DFT results

Calculations on MoS$_{6}$Ta$_{2}$ (Cm, #8) with Ziman's formula (on r2SCAN's electron-phonon coupling, with PBEsol's spin-orbit correction) yield a temperature coefficient of the phonon-limited resistivity at 300 K (r2SCAN, with any spin-orbit correction) of 0.357 % per K.
With r²SCAN, we obtain for LaN$_{3}$V (C2/m, #12) a K$_{0}$ of 119 GPa.
With r2SCAN+U, with HSE06's ε∞, we obtain for Ba$_{2}$CuGe$_{2}$O$_{7}$ (P$\bar{4}$2$_{1}$m, #113) a static dielectric constant of 9.5. In experiments on it, the static permittivity is 9.43 (polycrystal, 97% dense, Hakki-Coleman resonator).
With ensemble Monte Carlo (on r2SCAN's valleys corrected by HSE06, with an input set by hand), we obtain for LiBS2 (I-42d) (bands: hse06, direction: fastest, kelvin: 300, field: 100, length: 50, alpha: 0.34) (remark: with an input chosen by hand) an electron peak velocity v$_{peak}$ of 2.00 10⁷ cm/s, a field required for 90% of maximum electron velocity of 140 kV/cm, a field E$_{peak}$ of maximum electron drift velocity of 190 kV/cm, a drop in electron drift velocity from its peak to its value at twice the peak field of 23 %, a drift velocity of electrons in an electric field of 100 kV/cm of 1.51 10⁷ cm/s and an ensemble-averaged electron energy at a field strength of 100 kV/cm of 0.088 eV.
Calculations on ilmenite-type CuO$_{3}$V (R$\bar{3}$, #148) (temperature: 300) with Boltzmann equation in PBEsol yield an average phonon thermal conductivity at 300 K from Boltzmann transport with the PBEsol functional of 3.78 W/mK, a PBEsol Boltzmann-transport lattice thermal conductivity κ$_{l}$ along the lowest-κ direction at 300 K of 2.43 W/mK, a lattice thermal conductivity anisotropy κ$_{max}$/κ$_{min}$ at 300 K (PBEsol, BTE) of 1.83, an average phonon linewidth-to-frequency ratio at 300 K from the Boltzmann transport equation with PBEsol of 4.09 % and a coherence fraction κ$_{C}$/κ$_{L}$ at 300 K (PBEsol, BTE) of 13.43 %.
Calculations on AgCr$_{3}$O$_{8}$ (C2/m, #12) with r2SCAN+U+rVV10 yield a K$_{0}$ of 60 GPa.
With r²SCAN, we obtain for CaEr$_{2}$Fe$_{4}$Ge$_{4}$ (Immm, #71) (remark: 4f levels left out) a computed VBM–CBM gap of 0.00 eV.
With r2SCAN+rVV10, we obtain for AlPS$_{2}$Se$_{2}$ (P222, #16) a formation energy of -0.55 eV atom⁻¹.
With rev-vdW-DF2, we obtain for BCNd$_{2}$ (C2/m, #12) (remark: 4f levels left out) a computed VBM–CBM gap of 0.00 eV.
With r²SCAN, we obtain for Mg6RhAg5 (Immm) a λ$_{ep}$⟨(ħω)²⟩ of 83 meV² and a r2SCAN logarithmically averaged phonon energy ħω_log, with the spin-orbit coupling correction if any of 12.3 meV.
Calculations on C$_{2}$FeY$_{2}$ (Pnma, #62) with r²SCAN yield a G of 68 GPa and an elastic modulus of 169 GPa.
Calculations on cubic AlAs with r2SCAN+rVV10 yield a κ$_{L}$ along the highest-κ direction at 300 K (r2SCAN, BTE) of 100.20 W/mK and a κ$_{L}$ enhancement of the isotopically pure crystal over natural abundance at 300 K in r2SCAN with van der Waals interactions of 0 %.
Calculations on Li$_{2}$Si$_{2}$SrZn$_{2}$ (R$\bar{3}$m, #166) with r²SCAN yield a G of 44 GPa and an elastic modulus of 101 GPa.
With r2SCAN+U, we obtain for the (10$\bar{1}$2) face of CrErO$_{6}$Te (P$\bar{3}$1c, #163) a surface energy σ of 1.37 J/m².
Calculations on Sc2Zn (I4/mmm) with vdW-DF3-opt2 yield a net magnetization of 0.00 μB per atom.
With r²SCAN, we obtain for Mg3NiSi3 (C2/m) a computed VBM–CBM gap of 0.00 eV.
With r²SCAN, we obtain for Ba$_{2}$SiZn$_{3}$ (Fmmm, #69) a G of 22 GPa and an elastic modulus of 54 GPa.
Calculations on sudburyite (PdSb) (P63/mmc) with r2SCAN, from the Fermi surface yield an average plasma frequency of 6.91 eV.
Calculations on La$_{5}$O$_{12}$Pt$_{2}$ (C2/m, #12) with r²SCAN yield a cell volume per atom of 15.5 Å³ per atom.
Calculations on the (100) surface of Zr2NbSi2 (P4/mbm) with r²SCAN yield a surface energy σ of 2.43 J/m².
With r2SCAN+U with independent particles and r2SCAN+U's gap, we obtain for alpha-MnMoO$_{4}$ (C2/m, #12) (gap: own, wavelength: 589, thickness: 30) a spread of the absorption onset energy E$_{onset}$ between polarisations of 0.22 eV, an optical absorption coefficient α at 589 nm of 0.00 per μm, a theoretical maximum solar cell efficiency for a film 30 nm thick of 2.91 % and an IPA optical dielectric constant of 4.63.
With r2SCANh, we obtain for CaO$_{4}$Te (Pbcn, #60) a formation energy of -1.96 eV atom⁻¹.
With r²SCAN, we obtain for the (010) surface of KEr4Ge4 (Pnma) a work function of 2.06 eV.
With Boltzmann equation in r2SCAN, with Ca's mass set to 87.6, we obtain for Al$_{2}$Ca$_{2}$O$_{5}$ (Ima2, #46) (temperature: 300, mass of: Ca, mass: 87.6) a directionally averaged κ$_{L}$ at 300 K from the r2SCAN phonon BTE with one element's mass altered of 4.92 W/mK, a lattice thermal conductivity along the most conductive direction at 300 K (BTE, r2SCAN, atomic mass of one element changed) of 5.96 W/mK, a minimum over directions of the lattice thermal conductivity κ$_{l}$ at 300 K from r2SCAN Boltzmann transport with mass substitution on one element of 4.05 W/mK, a κ$_{L}$,max/κ$_{L}$,min at 300 K (r²SCAN, BTE, mass of one element modified) of 1.47, a mean phonon thermal conductivity of the isotopically pure crystal at 300 K from the Boltzmann transport equation in r2SCAN, with the mass of one element altered of 4.95 W/mK and a mean relative phonon linewidth at 300 K (BTE, r2SCAN, one element's mass changed) of 3.39 %.